Crystal  Space group  System  Functional  Result  measured
cubic Ce3Pd3Bi4  I-43d, cubic  -  MS2  total magnetic moment per atom 0.0 Bohr magnetons per atom  -
rock-salt NaBr  Fm-3m, cubic  lattice parameters and atomic positions from r2SCAN+rVV10  mTASK  calculated E_g^dir 8.74 eV  band gap 7.1 eV
monoclinic K3YF6  -  -  HSE06+D3  V/N 18 Å³ per atom  -
orthorhombic BaBr2  Pnma  -  optB86b-vdW  formation energy from the elements -2.3 eV per atom  formation enthalpy -755 kJ/mol (298 K)
rock-salt ZrC  Fm-3m  -  OFR2  effective isotropic shear modulus μ 172 GPa; isotropic modulus of elasticity E 414 GPa; ν_iso 0.202; C11 490 GPa; C12 102 GPa; C13 102 GPa  shear modulus 168 GPa (average shear modulus), Young's modulus 400 GPa (ceramic, typical value), Poisson's ratio 0.196, C11 470 GPa (rock salt (B1)), C12 98.7 GPa (single crystal, 298 K, carbon-deficient, ZrC0.89 to ZrC0.94)
half-Heusler ZrCoSb  F-43m, cubic  -  vdW-DF3-opt2  compressional wave velocity v_p 5.54 km/s; transverse speed of sound 3.14 km/s; characteristic Debye temperature Θ 392 K  longitudinal speed of sound 5.623 km/s, transverse speed of sound 3.134 km/s (quoted via Li et al. 2015), Debye temperature 392 K (polycrystal, from elastic constants, from speeds of sound)
monoclinic Na7Co2O6  C2/c, monoclinic  -  r2SCAN+rVV10  cohesive energy 3.79 eV per atom  -
Gd4GaSbS9  Aea2  -  HSE06+D3  V/N 21 Å³ per atom  volume 22.16 Å³/atom (293 K, diffraction)
B20 PtAl  P213, cubic  -  vdW-DF3-opt2  unit cell dimension a 4.891 Å  a = 4.863 Å (FeSi type, powder XRD with LaB6 standard)
orthorhombic HoFeO3  Pnma, orthorhombic  -  RPBE  V/N 12 Å³ per atom  volume 11.22 Å³/atom (diffraction)
chalcopyrite-type ZnSnP2  -  -  HSE06+D3  formation energy from the elements -0.2 eV per atom  formation enthalpy -86.6 kJ/mol
trigonal RbFeMo2O8  P-3m1, trigonal  -  revPBE  spin moment at the Fe site 3.83 μ_B  RbFeMo2O8 (P-3): ordered moment 3.9 μB (for Fe, 2 K, neutron diffraction)